Computed values

N₂TaW in P6̄m2, -3.6% equibiaxial strain in (0001)
functional: LDA
electronic density of states near the Fermi level (within about 0.2 eV): 0.354 states/eV per atom
⟨vF⟩: 6.465 10⁵ m/s
strain-induced change in total energy: 73.22 meV per atom
mean in-plane stress σ∥ (positive = tensile): -33.43 GPa

Hf₂S₂SeTe in Cm, ordering with Cm symmetry, 50% of pairs unlike
functional: r2SCAN
remark: doubtful: it includes the strain energy of another functional's geometry
energy measured from that of the Pm ordering with an unlike-pair fraction of 60%: -9.630 meV per atom

GeNaP in R3m
functional: PBEsol
C13: 15.81 GPa
C33: 66.10 GPa
C44: 15.89 GPa
polycrystalline Poisson's ratio ν (Hill average): 0.234
polycrystalline longitudinal sound velocity: 4.927 km/s
speed of sound (shear waves, polycrystal): 2.903 km/s

Cl₂O₆P₂Zr in P3̄m1
functional: DD-RSH-CAM
calculated energy gap: 7.5 eV

AgZn5 in Cmmm, +1.2% biaxial strain in the (001) plane
functional: PBEsol
atomic volume: 14 A^3/atom

FHZn in Pmn2₁, keeping the MgHF lattice
functional: r2SCAN
avg. NN distance rNN: 1.897 angstrom
avg. NN distance at the Zn site (6 neighbors): 1.972 angstrom

Al₂In₃P₅ in R3̄m
functional: PBEsol
calculated energy gap: 0.0 eV
experiment: Al2In3P5 (alloy, P63mc): band gap 2.23 eV (nanostructure, 300 K, photoluminescence)

HfAu4 in I4/m, on the lattice of TiAu4
functional: MS1
electronic density of states near the Fermi level (within about 0.2 eV): 0.221 states/eV per atom

Pd₃Pt₃Ta₂ in Pmmm
functional: r2SCAN
formation energy: -0.6 eV atom⁻¹

GaNTi₂ in P6₃/mmc, uniaxially strained by +0.75% along [0001]
functional: HSE06
calculated energy gap: 0.0 eV

GaSnTi₄ in P6̄m2, +1% equibiaxial strain in (0001)
functional: PET-MAD-S 1.6 (machine-learned potential)
atomic volume: 17 A^3/atom

Ga₂Se₄Zn in Fd3̄m, uniaxial [110] strain of -4.5%, laterally clamped
functional: HSE06
avg. NN distance rNN: 2.465 angstrom
shortest Ga nearest-neighbour distance: 2.536 angstrom
longest Ga–neighbour distance in the first coordination sphere: 2.578 angstrom

Ba₂CuO₃ in Immm, -2.4% equibiaxial strain in (001)
functional: r2SCAN
atomic volume: 17 A^3/atom

AgCu₂Mn in R3̄m, under 15 GPa
functional: r2SCAN
calculated energy gap: 0.0 eV

Au₄YZnZr₂ in R3̄m, keeping the YZr₂Rh₄Zn lattice
functional: r2SCAN
avg. NN distance rNN: 2.713 angstrom
avg. NN distance at the Au site (14 neighbors): 3.004 angstrom

CrCu5 in Cmmm
functional: PBEsol+DMFT
largest local d moment surviving at long times in the paramagnet: 4.013 μ_B
largest unscreened (instantaneous) d-shell local moment: 4.143 μ_B

Na5PO4Te in P4/nmm
functional: r2SCAN+D4
remark: without LO-TO splitting
highest Γ-point phonon frequency: 1047 cm⁻¹

F in Cmce, at 8 GPa
functional: rVV10
atomic volume: 10 A^3/atom

Ag2O in R-3m, +1.2% biaxial strain in the (0001) plane
functional: vdW-DF2
atomic volume: 17 A^3/atom
experiment: unstrained Ag2O (Pn-3m): volume 17.98 Å³/atom (diffraction)

C40 VSi2 in P6222, -1% uniaxial strain along [0001]
functional: r2SCAN
unit-cell parameter a: 4.542 angstrom
c: 6.259 angstrom
mass per unit volume: 4.773 g/cm3
avg. NN distance rNN: 2.455 angstrom
shortest V nearest-neighbour distance: 2.473 angstrom
longest V–neighbour distance in the first coordination sphere: 2.655 angstrom
experiment: unstrained VSi2 (hexagonal, CrSi2 type, P6222): a = 4.562, c = 6.359 Å; unstrained VSi2 (hexagonal, P6222): density 4.5 g/cm³

Al₃As₄In₃Sb₂ in P3m1
functional: r2SCAN
hole effective mass (harmonic mean over directions): 0.173 mₑ
median energy of optical transitions: 3.997 eV

F₆GeRh in R3̄
functional: r2SCAN
electronic density of states near the Fermi level (within about 0.2 eV): 0.384 states/eV per atom
spin polarization near the Fermi level: 100 %
maximum atom-resolved spin moment: 0.848 μ_B

Mo3Pd in Pm-3n
functional: TM
atomic volume: 15 A^3/atom

AlCo₃Nb₂ in P4/mmm, ε_biax = +4.5% in the (110) plane, all other strains zero
functional: PBEsol
electronic density of states near the Fermi level (within about 0.2 eV): 0.986 states/eV per atom
strain-induced change in total energy: 67.56 meV per atom
mean in-plane stress σ∥ (positive = tensile): 16.98 GPa